Computed values

Compound, Space group, System, Method, Remark, Formation energy from the elements [eV atom⁻¹], measured
NbP, P6_3/mmc, started as NiAs type, RPBE, -, -0.9, -
cubic SrTiO3, Pm-3m, started as Pm-3m, MACE-MPA-0 (machine-learned potential), -, -3.3, "formation enthalpy = -1671 kJ/mol (298 K, Kubaschewski's thermochemical tables)"
CoNi3SiV3, Pm, -, LDA, doubtful: it includes the strain energy of another functional's geometry, -0.2, -
Lu4O3Se3, Cm, -, revPBE+D3(BJ), doubtful: it includes the strain energy of another functional's geometry, -2.6, -
Cu7Ga, P2/m, -, PBE, -, 0.0, -
tetragonal SrHfO3, I4/mcm, -, MACE-MPA-0+D3(BJ) (machine-learned potential), -, -3.6, SrHfO3 (monoclinic): formation enthalpy = -1783.6 kJ/mol (298 K)
AgGaSeTe, P4mm, -, optB86b-vdW, doubtful: it includes the strain energy of another functional's geometry, 0.1, -
rocksalt YN, -, -, PET-OMAD-S (machine-learned potential), -, -1.9, formation enthalpy = -301 kJ/mol (298 K)
CaZnO2, R3m, -, WC, -, -2.1, -
TiReS2Se2, P-6m2, -, PET-OMat-S (machine-learned potential), doubtful: it includes the strain energy of another functional's geometry, -0.6, -
ZnCdAl4O8, F-43m, -, PBEsol, -, -2.6, -
ScTiSO6, P312, -, PBE, -, -2.1, -
Fe3Si, Fm-3m, -, r2SCAN, doubtful, -0.2, formation enthalpy = -93.8 kJ/mol (298 K)
TaW2N3, R32, -, r2SCAN, -, -0.6, -
NaAgO, I4/mmm, started as I-4m2, WC, -, -0.8, -
Zr2Ag, I4/mmm, -, LDA, doubtful: it includes the strain energy of another functional's geometry, -0.1, -
TaVN2, Cm, -, r2SCAN, -, -0.9, -
CdZn3Se4, Amm2, -, PBE, -, -0.7, -
Mn3Co3AsP2, P-6, -, PBEsol, -, -0.6, -
RbKZn2F6, Fm-3m, -, PBEsol, -, -2.5, -
PtSi, P6_3/mmc, -, r2SCAN, -, -0.6, PtSi (Pnma): formation enthalpy = -120 kJ/mol (298.15 K)
rocksalt ScAs, -, -, r2SCAN, -, -1.6, formation enthalpy = -65.2 kcal/mol (NaCl structure)
TaNbSe2Te2, P3m1, -, MACE-MPA-0 (machine-learned potential), doubtful: it includes the strain energy of another functional's geometry, -0.6, -
In6GaN7, R3m, -, SevenNet-0 (machine-learned potential), -, 0.0, -